DFT results

Calculations on a Mo$_{4}$Gd$_{4}$O$_{11}$(010) slab in Pbam (top layer Gd, then Gd and 4 O) with r²SCAN+U yield a shift of the outer Gd atoms toward the vacuum, relative to the slab midplane of -0.23 angstrom.

Calculations on a native O interstitial (O$_\text{i}$) in BaMoO$_{6}$Se in P2$_{1}$/c with r²SCAN with HSE06 band edges yield a number of unpaired electrons in the +2 charge state of 0.00, a number of unpaired electrons in the +1 charge state of 1, a number of unpaired electrons in the 0 charge state of 0.00 and a number of unpaired electrons in the -2 charge state of 0.00.

With r²SCAN with HSE06 band edges, we obtain for a vanadium substitutional on Cu in CuAu-ordered InCuS$_{2}$ in P$\bar{4}$m2 (in the growth that favours it most) (remark: further charges may be stable) a formation energy in the +2 charge state with the Fermi level at the valence band maximum of -0.04 eV and a formation energy in the +1 charge state with the Fermi level at the valence band maximum of 0.56 eV.

Calculations on an Ag-site vacancy (V$_\text{Ag}$) in Ag$_{3}$AsS$_{4}$ in I$\bar{4}$2m (site 2a at 0 0 0) with r²SCAN with HSE06 band edges yield a (0/-) acceptor level above the valence band of 0.09 eV and a (0/-) acceptor level below the conduction band of 1.43 eV.

Calculations on an Al$_{2}$MnTe$_{4}$(103) slab in I$\bar{4}$2m (top layer Te, then Al) with r²SCAN+rVV10 yield a shift of the outer Te atoms toward the vacuum, relative to the slab midplane of 0.13 angstrom.

Calculations on manganese(IV) carbonate (Mn(CO3)2) in R-3 with HSE06 yield a theoretical monolayer energy gap of 3.24 eV.

With r²SCAN, we obtain for the (021) surface of Ti5B6 in Cmmm (ending in half a plane of Ti over Ti, Ti and B) a shift of the outer Ti atoms toward the vacuum, relative to the slab midplane of -0.18 angstrom.

Calculations on B on the Se site (B$_\text{Se}$) in CuBSe$_{2}$ in Pna2$_{1}$ (site 4a at 0.11 0.14 0.61) with r²SCAN with HSE06 band edges (remark: further charges may be stable) yield a zero-phonon transition energy for hole capture by the q = -3 defect of 1.78 eV, a lattice relaxation energy for hole capture by the -3 charge state of 0.20 eV, a mean phonon energy E$_{ph}$ for capture of a hole by the -3 charge state of 41 meV, a classical barrier for nonradiative hole capture in charge state -3 of 3.03 eV, a luminescence peak if a centre of charge -3 captures a hole radiatively of 1.57 eV and a luminescence band width at 300 K for capture of a hole by the defect with charge -3 of 0.27 eV.

With r²SCAN+rVV10 with HSE06 band edges, we obtain for a native Si interstitial (Si$_\text{i}$) in GeSiS$_{3}$ in P2$_{1}$/c a number of unpaired electrons in the +3 charge state of 1, a number of unpaired electrons in the +2 charge state of 0.00, a number of unpaired electrons in the 0 charge state of 0.00, a number of unpaired electrons in the -1 charge state of 1 and a number of unpaired electrons in the -2 charge state of 0.00.

Calculations on a Sn substitutional on C (Sn$_\text{C}$) in 4H-SiC (site 2b at 1/3 2/3 0.44) with DD-RSH-CAM yield a ZPL position for electron capture by a center of charge +1 of 2.27 eV, a d$_{FC}$ (electron capture, initial charge state +1) of 0.38 eV, an average phonon energy for electron capture in charge state +1 of 83 meV, a lower-bound Huang-Rhys factor for capture of an electron by the defect with charge +1 of 4.6, a configuration-coordinate crossing-point barrier for electron capture by the +1 charge state of 2.34 eV and a PL band maximum ħω_max for radiative capture of a CBM electron in charge state +1 of 1.89 eV.

Calculations on a Ca-site vacancy (V$_\text{Ca}$) in CaGe$_{2}$O$_{5}$ in Pbam with r²SCAN with HSE06 band edges (remark: further charges may be stable) yield a ZPL position for electron capture by a center of charge -1 of 2.80 eV, a d$_{FC}$ (electron capture, initial charge state -1) of 1.25 eV, an average phonon energy for electron capture in charge state -1 of 60 meV, a lower-bound Huang-Rhys factor for capture of an electron by the defect with charge -1 of 20.7, a configuration-coordinate crossing-point barrier for electron capture by the -1 charge state of 0.48 eV and a PL band maximum ħω_max for radiative capture of a CBM electron in charge state -1 of 1.55 eV.

Calculations on a NiSbF(010) slab in Pmmn (top layer NiSbF, then NiSbF) with r²SCAN yield a workfunction of 4.96 eV.

With r²SCAN, we obtain for a hcp Sc(10$\bar{1}$1) slab in P6$_{3}$/mmc (top layer Sc, then Sc) a workfunction of 3.33 eV. Measurements on Sc (P63/mmc) find a work function of 3.5 eV.

With r²SCAN, we obtain for the (10-11) surface of LaScNi2Ga2 in P-3m1 (ending in Sc over Ni) a workfunction of 2.80 eV.

Calculations on a Ba$_{2}$GeP$_{2}$(010) slab in P2$_{1}$/c (top layer Ge, then 2 P, from the bulk band edges) with r²SCAN+rVV10 yield an ionization potential (IP) of 3.75 eV.

Calculations on the (001) surface of Ca5Au2 in C2/c (ending in CaAu over Ca) with r²SCAN yield an isotropic part of the surface stress tensor (positive for tension) of 0.3 N/m.

With r²SCAN+rVV10, we obtain for RhBiS$_{2}$ in P3m1 a monolayer thickness excluding van der Waals radii of 4.99 angstrom, a layer strain upon isolation from the bulk of 0.0 %, a bulk layer spacing d of 7.84 angstrom and a shortest interlayer contact of 3.41 angstrom.

Calculations on a neutral Tm vacancy in Tm5Si2Sb2 in Cmce (site 4a at 0 0 0, Tm-rich) with r²SCAN yield an unrelaxed defect formation energy of 2.31 eV.

With r²SCAN with HSE06 band edges, we obtain for H in an interstitial position (H$_\text{i}$) in Sn$_{2}$BeMgP$_{4}$ in I$\bar{4}$ a zero-phonon transition energy for hole capture by the q = -1 defect of 0.97 eV, a lattice relaxation energy for hole capture by the -1 charge state of 0.34 eV, a mean phonon energy E$_{ph}$ for capture of a hole by the -1 charge state of 31 meV, a lower bound on the HR factor for hole capture at charge -1 of 10.9, a classical barrier for nonradiative hole capture in charge state -1 of 0.30 eV and a luminescence peak if a centre of charge -1 captures a hole radiatively of 0.63 eV.

Calculations on Ar$_\text{i}$ diffusion in Ge in Fd$\bar{3}$m (diamond-cubic, q = 0) with r²SCAN yield a migration barrier in all three dimensions of 1.26 eV.

With r²SCAN+rVV10, we obtain for an In$_{3}$BiS$_{6}$(10$\bar{1}$) slab in P2$_{1}$/m (top layer S, then In and S) an E$_{surf}$ of 0.74 J/m^2.

Calculations on a La-site vacancy (V$_\text{La}$) in AlLaO$_{3}$ in Cmcm (site 4a at 0 0 0) with r²SCAN with HSE06 band edges yield a number of unpaired electrons in the -2 charge state of 1 and a number of unpaired electrons in the -3 charge state of 0.00.

With HSE06, we obtain for a Ti substitutional on Zr adjacent to a C substitutional on O (Ti$_\text{Zr}$–C$_\text{O}$) in monoclinic ZrO$_{2}$ (remark: some electrons of C_O–Ti_Zr(-3) may be the host's own) a (2-/3-) triple acceptor level above the valence band of 4.76 eV and a (2-/3-) triple acceptor level below the conduction band of 0.45 eV.

Calculations on a Bi$_{2}$Mg$_{2}$Ba(0001) slab in P$\bar{3}$m1 (top layer half a plane of Ba, then Bi, from the bulk band edges) with HSE06 (remark: The ionisation energy lies outside the usual range, so it may be wrong) yield an ionization potential (IP) of 1.76 eV.